DFT results

With DFT (PBE), we obtain for hydrogen incorporated on the oxygen sublattice (next to 1 W) in MoWO6 (P4mm) (8.33% H doping) a lattice constant a of 5.326 Å and a change in volume per atom of -0.500 %.
When Zr5Te4 (I4/m) is measured, a = 10.766, c = 3.842 Å (293 K, diffraction). With DFT (r2SCAN), we obtain for Zr5Te4 (I4/m) a lattice constant a of 10.86 Å, a lattice constant c of 3.881 Å, a density of 7.012 g/cm³, a mean distance to the nearest neighbour of 2.953 Å and a shortest distance between two atoms of 2.936 Å.
Calculations on Cu5Zn2 (R-3m) with DFT (PBE) yield a lattice constant a of 2.623 Å, a lattice constant c of 44.39 Å, a density of 8.449 g/cm³, a mean distance to the nearest neighbour of 2.587 Å and a shortest distance between two atoms of 2.560 Å.
With PBE+D3(BJ), we obtain for Sn2S3Se (P3m1) a lattice constant a of 3.712 Å and a lattice constant c of 11.72 Å.
Calculations on GaSBr (Pmmn) with PBE+D3(BJ) yield a lattice constant a of 3.550 Å, a lattice constant b of 5.041 Å and a lattice constant c of 7.710 Å.
Calculations on Al substituting for Si in fluorite-type CoSi2 (Fm-3m) (1 in 16) with DFT (PBEsol) yield a lattice constant a of 5.344 Å, a mean distance from the doped site to its 4 nearest neighbours of 2.365 Å and a change in volume per atom of 0.986 %.
Calculations on Zn substituting for Al (site 3 of 4) in InAl4P3As2 (Imm2) (1 in 12) with DFT (r2SCAN) yield a lattice constant a of 3.959 Å, a lattice constant b of 3.993 Å, a lattice constant c of 28.26 Å, a mean distance from the doped site to its 4 nearest neighbours of 2.397 Å and a change in volume per atom of -0.140 %.
With DFT (PBEsol), we obtain for phosphorus incorporated on the oxygen sublattice (next to 2 Ir and 1 Ru) in RuIrO4 (Cmmm) (in-plane biaxial strain of -1.5%, (100)-oriented ({110} in the tetragonal setting), 1 of 16 sites doped) a lattice constant a of 6.232 Å, a lattice constant b of 6.629 Å, a lattice constant c of 3.087 Å, a mean distance from the doped site to its 3 nearest neighbours of 2.128 Å and a change in volume per atom of 3.954 %.
With DFT (PBE), we obtain for GeSi3 (P3) a lattice constant a of 6.746 Å and a lattice constant c of 6.434 Å.
With DFT (PBEsol), we obtain for VTi3Si4 (Pmmm) a lattice constant a of 3.500 Å, a lattice constant b of 4.184 Å and a lattice constant c of 7.519 Å.
In experiments on CdS (F-43m), a = 5.82 Å (cubic, X-ray diffraction) and the density is 4.82 g/cm³ (cubic). With DFT (PBEsol), we obtain for cubic CdS (F-43m) a lattice constant a of 5.833 Å, a density of 4.836 g/cm³, a mean distance to the nearest neighbour of 2.526 Å and a mean distance from S to its 4 nearest neighbours of 2.526 Å.
With DFT (PBEsol), we obtain for Li4Cd2SiGeO8 (Pm) a lattice constant a of 5.102 Å, a lattice constant b of 6.534 Å and a lattice constant c of 5.420 Å.